DFT results

At the PBE level, iron disulfide in Pnnm, #58 (on the lattice of FeSe2) shows a G_Hill of 64.12 GPa, an E_Hill of 128.1 GPa, a Poisson's ratio (Voigt–Reuss–Hill average) of -0.001, a longitudinal acoustic velocity (polycrystalline average) of 5.712 km s⁻¹ and an isotropic aggregate V_S of 4.041 km s⁻¹. Experimentally, unstrained FeS2 (Pa-3) has a shear modulus of 125.7 GPa (295 K, Voigt-Reuss-Hill average of measured elastic constants). Experimentally, unstrained FeS2 (pyrite, Pa-3) has a Young's modulus of 286.8 GPa (298 K, average value), a Poisson's ratio of 0.137, a longitudinal speed of sound of 8.4 km/s and a transverse speed of sound of 5.05 km/s.